1. Rh₂TiHf₃ (P4mm, #99): TASK DOS within ~0.2 eV of EF 0.617 states/eV per atom
2. Li₃SbSe₄ (P4̄3m, #215): rSCAN theoretical smallest direct gap 2.186 eV
3. AgLa₅ (P4/mmm, #123), biaxially strained by +3% in the (110) plane: HSE12s lowest zone-centre optic mode frequency (negative when imaginary) 38.14 1/cm
4. PtSn₂NbSe₈ (P2/m, #10): rVV10 volume per atom 25.4 Å3/atom
5. AlAuS₂ (R3̄m, #166): PBEsol lowest zone-centre optic mode frequency (negative when imaginary) 86.97 1/cm, average ε∞ 8.132, n_avg (long-wavelength limit, mean over directions) 2.852
6. SnRhNb half-Heusler: evGW0@r²SCAN theoretical Eg 1.03 eV
7. Mg2CdO3 (P-3m1): r2SCAN length of lattice vector a 3.078 Å, cell parameter along the c axis 7.711 Å, ρ_calc 5.486 g/cm^3, mean distance to the closest neighbouring atom 2.156 Å, minimum distance from Cd to its nearest neighbors 2.333 Å, largest Cd–ligand distance in the first coordination shell 2.333 Å
8. Ca3Mg2Cu2As4 (P-3m1): PET-OMAD-S (machine-learned potential) lowest zone-centre optic mode frequency (negative when imaginary) 61.11 1/cm
9. PtRu₅ (P6̄m2, #187): PBEsol volume per atom 13.6 Å3/atom
10. CuRhTe₄ (P2/m, #10), under uniaxial strain of +0.8% in the [100] direction: HSEsol DOS within ~0.2 eV of EF 0.238 states/eV per atom
11. InAlGa₄N₂As₄ (P1, #1): HSE06 heat of formation -0.30 eV atom⁻¹
12. MgCdTe₂ (Pmm2, #25): r2SCAN ρ_calc 4.715 g/cm^3, mean distance to the closest neighbouring atom 2.812 Å, length of lattice vector a 4.610 Å, lattice constant b 4.610 Å, cell parameter along the c axis 19.48 Å, average of the 4 shortest interatomic distances from the Mg site 2.800 Å
13. wurtzite cadmium(II) oxide: PBEsol volume per atom 16.3 Å3/atom [expt.: CdO (Fm-3m): volume 12.94 Å³/atom (diffraction)]
14. GaYN₂ (P4̄m2, #115), under uniaxial strain of -0.5% in the [100] direction: r2SCAN E_strained − E_unstrained 0.195 meV/atom, applied uniaxial stress (σ > 0 for tension) -0.766 GPa
15. ZrMg₂O₄ (C2/m, #12): TM reciprocal of the direction-averaged inverse hole effective mass 0.944 m0
16. AgNa₃F₃Br (Pm3̄m, #221): r²SCAN0 theoretical Eg 4.76 eV